Simulation summary

- Y2OH4 (R-3m): MACE-MPA-0 (machine-learned potential) V/N 9.9 A^3/atom
- Al4As3Sb (Pmm2), P = 3 GPa: PET-OMAD-S+D3(BJ) (machine-learned potential) V/N 22.7 A^3/atom
- NiInLa2B2N2 (P-4m2): DFT (LDA) V/N 13.9 A^3/atom
- AlYO3 (R-3c): DFT (r2SCAN) V/N 10.1 A^3/atom [measured: AlYO3 (P63/mmc): volume 12.34 Å³/atom (diffraction)]
- In6P2As3Sb (Pmm2): PET-OMAD-S+D3(BJ) (machine-learned potential) V/N 27.3 A^3/atom
- Cd2SeTe (P-4m2): SevenNet-l3i5 (machine-learned potential) V/N 33.1 A^3/atom
- Zn2HgS3 (P63mc): DFT (LDA) V/N 20.5 A^3/atom
- HgAu2SiTe4 (I-42m): DFT (r2SCAN) V/N 31.0 A^3/atom